At the r2SCAN+rVV10 level, held-flat layered hexagonal AlN with 6.25% O substituting on the anion sublattice and 2.08% charge-compensating vacancies on the cation sublattice (clamped to the wurtzite phase's (0001) plane at 0% biaxial strain, Al47N45O3 cell) (remark: not checked against measurements) shows a lattice constant a of 3.104 Å and a lattice constant c of 4.378 Å.
At the r²SCAN level, Na-doped polar orthorhombic Hf0.5Zr0.5O2 (Pca2₁) with Na on 6.25% of cation sites and charge-compensating vacancies on 4.69% of O sites (zero stress, one Hf15Zr15Na2O61 special quasirandom structure (SQS)) (remark: not checked against measurements) shows a lattice constant a of 5.240 Å, a lattice constant b of 5.063 Å and a lattice constant c of 5.115 Å.
Experiment gives In2O3 (Ia-3) a = 10.117 Å (cubic bixbyite, single crystal, flux-grown). At the PBEsol level, In2O3 [Ia-3] (cubic bixbyite (Ia-3) phase) shows a lattice constant a of 10.159 Å.
According to PBEsol, layered hexagonal (held flat) GaN with Sr on 4.17% of the cation sites and Hf on 4.17% of the cation sites (stress-free, one quasi-random Ga44Sr2Hf2N48 cell) (remark: not checked against measurements) has a lattice constant a of 3.365 Å and a lattice constant c of 4.725 Å.
At the RPBE level, LuCu2 [Imma] shows a lattice constant a of 4.2979 Å, a lattice constant b of 6.7483 Å and a lattice constant c of 7.3675 Å.
According to r2SCAN+rVV10, Be+Sn co-substituted rocksalt GaN (cation-site fractions: 4.17% Be, 4.17% Sn) (zero stress, one Ga44Be2Sn2N48 special quasirandom structure (SQS)) (remark: not checked against measurements) has a lattice constant a of 4.227 Å.
At the r2SCAN+rVV10 level, BaZrO3 (perovskite, 8 f.u.) with 1 Y-for-Zr and 1 Ta-for-Zr substitutions (most favorable arrangement found, cell and ions relaxed, space group P4/m, referred to pseudo-cubic axes a ≤ b ≤ c) (remark: not checked against measurements) shows a lattice constant a of 4.190 Å, a lattice constant b of 4.190 Å, a lattice constant c of 4.214 Å, a volume per formula unit of 74.00 Å³ and a mean bond angle at the anions that join octahedra of 173.6 degrees.
According to PBEsol, layered hexagonal (held flat) AlN with Ca on 16.7% of the cation sites and Si on 16.7% of the cation sites (clamped to the wurtzite phase's (0001) plane at 0% biaxial strain, one quasi-random Al32Ca8Si8N48 cell) (remark: not checked against measurements) has a lattice constant a of 3.187 Å and a lattice constant c of 4.638 Å.
According to PBEsol, wurtzite-type GaN with calcium substituted on 8.33% and silicon on 8.33% of the cation sites ((0001) layer biaxially strained by 0%, one Ga40Ca4Si4N48 quasirandom cell, no configurational averaging) (remark: not checked against measurements) has a lattice constant a of 3.206 Å and a lattice constant c of 5.219 Å.
At the PBEsol level, zinc blende ZnO with Co on 16.7% of the cation sites (stress-free, one quasi-random Zn40Co8O48 cell) (remark: not checked against measurements; an electronic state is unsure) shows a lattice constant a of 4.539 Å.
At the r2SCAN+rVV10 level, zinc blende GaN co-doped with 8.33% Ca and 8.33% Sn on the cation sites (zero stress, one Ga40Ca4Sn4N48 special quasirandom structure (SQS)) (remark: not checked against measurements) shows a lattice constant a of 4.585 Å.
At the r2SCAN+rVV10 level, perovskite BaTiO3:Nd,Al (1 Nd_Ba + 1 Al_Ti per 8 f.u.) (unstressed R3m structure, one quasi-random configuration, a ≤ b ≤ c in pseudocubic notation) (remark: not checked against measurements) shows a lattice constant a of 3.967 Å, a lattice constant b of 3.967 Å, a lattice constant c of 3.967 Å, a volume per formula unit of 62.45 Å³, a mean bond angle at the anions that join octahedra of 174.1 degrees and a largest deviation of a cell angle from 90° of 0.1 degrees.
At the r2SCAN+rVV10 level, Pca2₁ HfO2 with Y on 12.5% and W on 6.25% of the cation sites (zero stress, one Hf26Y4W2O64 special quasirandom structure (SQS)) (remark: not checked against measurements) shows a lattice constant a of 5.270 Å, a lattice constant b of 5.051 Å and a lattice constant c of 5.075 Å.
According to PBEsol, perovskite BaTiO3:Nb,N (1 Nb_Ti + 1 N_O per 8 f.u.) (lowest-energy config. found, stress = 0, SG Cm, pseudocubic a ≤ b ≤ c) (remark: not checked against measurements) has a lattice constant a of 3.988 Å, a lattice constant b of 3.988 Å, a lattice constant c of 4.052 Å, a volume per formula unit of 64.44 Å³, a mean bond angle at the anions that join octahedra of 172.1 degrees and a largest deviation of a cell angle from 90° of 0.1 degrees.
According to LDA, zinc blende Zn0.67Mg0.33O doped with La on 4.17% of cation sites, charge-compensated by cation vacancies on 2.08% of cation sites (zero stress, one Zn29Mg16La2O48 special quasirandom structure (SQS)) (remark: not checked against measurements) has a lattice constant a of 4.525 Å.
According to r²SCAN, zb-AlN:Dy with Dy on 25% of cation sites (zero stress, one Al36Dy12N48 special quasirandom structure (SQS)) (remark: not checked against measurements) has a lattice constant a of 4.589 Å.
According to PBEsol, rock salt Al0.75Sc0.25N with As on 8.33% of the anion sites (zero stress, one Al36Sc12N44As4 special quasirandom structure (SQS)) (remark: not checked against measurements) has a lattice constant a of 4.326 Å.
At the r2SCAN+rVV10 level, the polar Pca2₁ phase of Hf0.25Zr0.75O2 with 6.25 cat.% Si (zero stress, one Zr23Hf7Si2O64 special quasirandom structure (SQS)) (remark: not checked against measurements; a more distorted form of the stress-free polar phase is lower) shows a lattice constant a of 5.295 Å, a lattice constant b of 5.021 Å and a lattice constant c of 5.047 Å.
Experimentally, Sc3OsC4 (Immm) has a = 3.328, b = 4.48, c = 12.359 Å (powder X-ray diffraction, on the paper's own axes). At the RPBE level, Sc3OsC4 [Immm] (remark: the lattice has imaginary phonons at 295 K in one or more functionals) shows a lattice constant a of 3.3875 Å, a lattice constant b of 4.4988 Å and a lattice constant c of 12.4575 Å.
At the LDA level, Zn-substituted rocksalt CaO (1 Zn_Ca per 16-f.u. cell) (σ = 0, SG Im-3m, axes labelled so that apc ≤ bpc ≤ cpc) (remark: not checked against measurements; functionals give different space groups) shows a lattice constant a of 4.677 Å, a lattice constant b of 4.677 Å, a lattice constant c of 4.677 Å and a volume per formula unit of 25.58 Å³.
At the r²SCAN level, Co-substituted wurtzite ZnO (8.33% cation-site substitution) (zero stress, one Zn44Co4O48 special quasirandom structure (SQS)) (remark: not checked against measurements) shows a lattice constant a of 3.236 Å and a lattice constant c of 5.212 Å.
According to r2SCAN+rVV10, germanium-doped wurtzite ZnO (2.08% of the cation sites) with 2.08% compensating cation vacancies (zero stress, one Zn46GeO48 special quasirandom structure (SQS)) (remark: not checked against measurements) has a lattice constant a of 3.227 Å and a lattice constant c of 5.192 Å.
At the r2SCAN+rVV10 level, zinc blende ZnO doped with Al on 12.5% of cation sites, charge-compensated by cation vacancies on 6.25% of cation sites (zero stress, one Zn39Al6O48 special quasirandom structure (SQS)) shows a lattice constant a of 4.507 Å.
According to PBEsol, ZrO2 (polar orthorhombic, No. 29) doped with Al on 3.12% of cation sites and H on 1.56% of anion sites (zero stress, one Zr31AlO63H special quasirandom structure (SQS)) (remark: not checked against measurements) has a lattice constant a of 5.254 Å, a lattice constant b of 5.038 Å and a lattice constant c of 5.053 Å.
At the LDA level, the 8-formula-unit perovskite CaTiO3 cell containing 2 Er in place of Ti and 1 vacant O site (lowest-energy config. found, stress = 0, SG P1, pseudocubic a ≤ b ≤ c) (remark: not checked against measurements) shows a lattice constant a of 3.808 Å, a lattice constant b of 3.812 Å, a lattice constant c of 3.951 Å, a volume per formula unit of 57.34 Å³, a mean bond angle at the anions that join octahedra of 147.5 degrees and a largest deviation of a cell angle from 90° of 0.5 degrees.
According to r²SCAN, held-flat layered hexagonal Al0.75Sc0.25N with 6.25% O substituting on the anion sublattice and 2.08% charge-compensating vacancies on the cation sublattice (in-plane lattice fixed to that of wurtzite (0001) at -2% biaxial strain, one Al35Sc12N45O3 special quasirandom structure) (remark: not checked against measurements) has a lattice constant a of 3.160 Å and a lattice constant c of 4.607 Å.
At the PBEsol level, B+Y co-substituted rocksalt AlN (cation-site fractions: 4.17% B, 4.17% Y) (zero stress, one Al44B2Y2N48 special quasirandom structure (SQS)) (remark: not checked against measurements) shows a lattice constant a of 4.100 Å.
At the LDA level, anatase TiO2 co-doped with 4 Zn and 8 Sb on Ti sites per 12 formula units (lowest-energy configuration found, zero stress, space group Cm, ideal anatase axes with a ≤ b) (remark: not checked against measurements) shows a lattice constant a of 3.905 Å, a lattice constant b of 3.922 Å, a lattice constant c of 9.804 Å, a volume per formula unit of 37.55 Å³ and a largest deviation of a cell angle from 90° of 0.2 degrees.
At the r²SCAN level, layered hexagonal phase of ZnO with gallium on 4.17% of the cation sites and a compensating cation-vacancy concentration of 2.08% of those sites, constrained to stay flat (zero stress, one Zn45Ga2O48 special quasirandom structure (SQS)) shows a lattice constant a of 3.415 Å and a lattice constant c of 4.463 Å.
According to PBEsol, layered hexagonal (held flat) GaN with Gd on 33.3% of the cation sites (clamped to the wurtzite phase's (0001) plane at +1% biaxial strain, one quasi-random Ga32Gd16N48 cell) (remark: not checked against measurements) has a lattice constant a of 3.439 Å and a lattice constant c of 5.161 Å.
At the r2SCAN+rVV10 level, La–K co-substituted BaZrO3 perovskite, 1 La + 1 K on Ba sites in a 8-f.u. cell (most favorable arrangement found, cell and ions relaxed, space group P-4m2, referred to pseudo-cubic axes a ≤ b ≤ c) (remark: not checked against measurements) shows a lattice constant a of 4.161 Å, a lattice constant b of 4.161 Å, a lattice constant c of 4.193 Å, a volume per formula unit of 72.59 Å³ and a mean bond angle at the anions that join octahedra of 168.5 degrees.